First-principles data

high-pressure clinoenstatite (magnesium metasilicate) (C2/c) by r2SCAN meta-GGA → cell volume per atom 10.1 Å^3/atom; vs expt.: MgSiO3 (Pbca): volume = 10.39 Å³/atom (diffraction)
InRh2Hf2 (P4/mbm) by r2SCAN meta-GGA → cell volume per atom 18.3 Å^3/atom
BeSc6P2 (P-62m) by r2SCAN meta-GGA → cell volume per atom 19.0 Å^3/atom
HfBe2Ba2O6 (R-3m) by HSE06 hybrid DFT → cell volume per atom 13.4 Å^3/atom
TlNi4Y (F-43m) by r2SCAN meta-GGA → cell volume per atom 14.4 Å^3/atom
Cu2RbBr3 (Cmcm) by r2SCAN meta-GGA → cell volume per atom 28.4 Å^3/atom
Co9H (P-3m1) by r2SCAN meta-GGA → cell volume per atom 9.8 Å^3/atom
AlNbWO7 (R3) by r2SCAN meta-GGA → cell volume per atom 19.4 Å^3/atom
CaO6 (Ccce) by r2SCAN meta-GGA → cell volume per atom 12.2 Å^3/atom
Ti8O11 (Cm) by r2SCAN+U → cell volume per atom 11.0 Å^3/atom
BeSbF5 (P21) by r2SCAN meta-GGA → cell volume per atom 16.0 Å^3/atom
Engel's salt (KMgH9C2O10) by PBE0 → cell volume per atom 9.4 Å^3/atom
magnesium iron hydride (Fm-3m) by r2SCAN meta-GGA → cell volume per atom 7.1 Å^3/atom; vs expt.: volume = 7.38 Å³/atom (diffraction)
Na5Ni3F18 (C2) by r2SCAN+U → cell volume per atom 13.2 Å^3/atom
Ni2TlSbTe2 (P63/mmc) by r2SCAN meta-GGA → cell volume per atom 23.3 Å^3/atom
AlLi2RbF6 (R-3c) by r2SCAN meta-GGA → cell volume per atom 13.8 Å^3/atom